DFT results

Task: estimate the r²SCAN result for TiNbRu₃Ga (Amm2).
Answer: crystallographic density Dx 9.764 g/cc, ⟨dNN⟩ 2.636 Å, unit cell dimension a 3.118 Å, cell length b 4.313 Å, cell length c 12.99 Å and ⟨dNN⟩ (Ga site, 14-fold coordination) 2.834 Å

Task: estimate the r²SCAN result for SrAg₂Al (R3m).
Answer: crystallographic density Dx 5.405 g/cc, ⟨dNN⟩ 2.827 Å, unit cell dimension a 4.580 Å, cell length c 16.76 Å and ⟨dNN⟩ (Al site, 10-fold coordination) 3.015 Å

Task: estimate the r²SCAN result for Mo₂SiGe (Amm2).
Answer: crystallographic density Dx 8.260 g/cc, ⟨dNN⟩ 2.471 Å, unit cell dimension a 4.218 Å, cell length b 3.100 Å, cell length c 9.000 Å and ⟨dNN⟩ (Mo site, 7-fold coordination) 2.596 Å

Q: What does r²SCAN give for YTi₂ (R3̄m)?
A: The crystallographic density Dx is 4.721 g/cc, the ⟨dNN⟩ is 2.916 Å, the unit cell dimension a is 3.157 Å, the cell length c is 22.57 Å and the ⟨dNN⟩ (Ti site, 12-fold coordination) is 3.092 Å.

Task: estimate the r²SCAN result for Mg₂PdAg (P4/mmm).
Answer: crystallographic density Dx 6.483 g/cc, ⟨dNN⟩ 2.767 Å, unit cell dimension a 3.207 Å, cell length c 6.546 Å and ⟨dNN⟩ (Pd site, 12-fold coordination) 2.893 Å

Q: What does GGA-PBEsol give for La₂Se₃ (P2₁/m)?
A: The crystallographic density Dx is 5.422 g/cc, the ⟨dNN⟩ is 2.963 Å, the unit cell dimension a is 8.002 Å, the cell length b is 4.424 Å, the cell length c is 8.948 Å and the lattice parameter β (conventional cell) is 95.63 deg.
As measured, La2Se3 (cubic, I-43d) has a density of 6.15 g/cm³ (theoretical density).

Q: What does GGA-PBEsol give for CsYIn₂Br₅Cl (P1)?
A: The crystallographic density Dx is 3.802 g/cc, the ⟨dNN⟩ is 2.881 Å, the unit cell dimension a is 7.968 Å, the cell length b is 7.982 Å, the cell length c is 8.342 Å and the mean shortest distance from Cl to any other atom is 2.625 Å.

Task: estimate the HSE result for SrCa₂Te₂Se (C2/m).
Answer: crystallographic density Dx 4.352 g/cc, ⟨dNN⟩ 3.113 Å, unit cell dimension a 23.29 Å, cell length b 4.482 Å, cell length c 7.784 Å and lattice parameter β (conventional cell) 109.5 deg

Task: estimate the r²SCAN result for BeZn2CdTe4 (P-42m).
Answer: crystallographic density Dx 5.544 g/cc, ⟨dNN⟩ 2.574 Å, unit cell dimension a 6.136 Å, cell length c 6.067 Å and ⟨dNN⟩ (Cd site, 4-fold coordination) 2.786 Å

Task: estimate the r²SCAN result for LiMgN₃O₆ (R3m).
Answer: crystallographic density Dx 2.288 g/cc, ⟨dNN⟩ 1.389 Å, unit cell dimension a 8.022 Å, cell length c 6.612 Å and ⟨dNN⟩ (Li site, 12-fold coordination) 2.659 Å

Task: estimate the GGA-PBEsol result for TlCuHfSe₃ (Cmcm).
Answer: crystallographic density Dx 8.361 g/cc, ⟨dNN⟩ 2.591 Å, unit cell dimension a 3.782 Å, cell length b 14.40 Å, cell length c 9.971 Å and ⟨dNN⟩ (Tl site, 12-fold coordination) 3.434 Å
In the lab, it shows a = 3.831, b = 14.409, c = 10.124 Å (single crystal, single-crystal X-ray diffraction, on the paper's own axes).

Q: What does r²SCAN give for In₇P₄As₂Sb (R3m)?
A: The crystallographic density Dx is 5.116 g/cc, the ⟨dNN⟩ is 2.593 Å, the unit cell dimension a is 4.280 Å, the cell length c is 73.60 Å and the ⟨dNN⟩ (In site, 4-fold coordination) is 2.626 Å.

Task: estimate the r²SCAN result for BaLaCu₂Zn₂ (P3̄m1).
Answer: crystallographic density Dx 6.177 g/cc, ⟨dNN⟩ 2.828 Å, unit cell dimension a 4.486 Å, cell length c 8.239 Å and ⟨dNN⟩ (Cu site, 3-fold coordination) 2.590 Å

Q: What does r²SCAN give for Tl₃VSe₂S₂ (Fmm2)?
A: The crystallographic density Dx is 6.413 g/cc, the ⟨dNN⟩ is 2.531 Å, the unit cell dimension a is 10.63 Å, the cell length b is 11.15 Å, the cell length c is 7.742 Å and the mean shortest distance from S to any other atom is 2.143 Å.

Task: estimate the r2SCAN+rVV10 result for RuBr₃ (C2/m).
Answer: crystallographic density Dx 5.474 g/cc, ⟨dNN⟩ 2.497 Å, unit cell dimension a 6.313 Å, cell length b 10.76 Å, cell length c 6.438 Å and lattice parameter β (conventional cell) 109.0 deg
Experiment gives RuBr3 (Pmmn) a density of 5.34 g/cm³ (single crystal, X-ray density).

Q: What does r²SCAN give for D019 MoCo3 (P63/mmc)?
A: The crystallographic density Dx is 9.981 g/cc, the ⟨dNN⟩ is 2.483 Å, the unit cell dimension a is 5.047 Å, the cell length c is 4.114 Å and the ⟨dNN⟩ (Co site, 12-fold coordination) is 2.519 Å.
Experimentally, it has a = 5.125, c = 4.113 Å (DO19).